We ran r2SCAN+D3(BJ) on TiCu₂Cl₆ (#146) and found that its crystal density is 3.316 g/cm³, its mean nearest-neighbour distance is 2.226 Å, its lattice parameter a is 6.241 Å, its lattice parameter c is 17.27 Å and its average nearest-neighbor distance at the 6-coordinate Ti site is 2.365 Å.
We ran PBEsol on Al₇PAs₆ (#160) and found that its elastic stiffness coefficient c13 is 39.07 GPa, its elastic stiffness coefficient c33 is 144.3 GPa, its elastic stiffness coefficient c44 is 35.61 GPa, its polycrystalline Poisson's ratio ν (Hill average) is 0.269, its theoretical Vickers hardness (Hv, empirical model) is 6.103 GPa and its vL (polycrystal) is 6.022 km/s.
We ran HSE06 on MgRhPdGa (F-43m) and found that its mean atomic volume is 14.3 A^3/atom.
We ran HSE03+SOC on Ba2Au2SnSbGe4 (Amm2) and found that its mean density of states in a window of roughly ±0.2 eV centred on EF is 0.274 states/eV per atom.
We ran GFN1-xTB (tight binding) on B₂NP (#115) (at 6 GPa) and found that its calculated Eg (direct) is 3.453 eV.
We ran PBEsol on Al₂ZnO₄ spinel (#227) (remark: without LO-TO splitting) and found that its maximum zone-center phonon frequency (no LO-TO splitting) is 751 cm-1. As measured, it has a highest zone-centre phonon of 758 cm⁻¹ (single crystal, Raman).
When GaPt₂Hf₂Sb (#122) is calculated with r2SCAN (remark: without LO-TO splitting), the maximum zone-center phonon frequency (no LO-TO splitting) is 200 cm-1.
When Hg₂Be₂Se₃Te (#160) is calculated with N12, the mean atomic volume is 24.1 A^3/atom.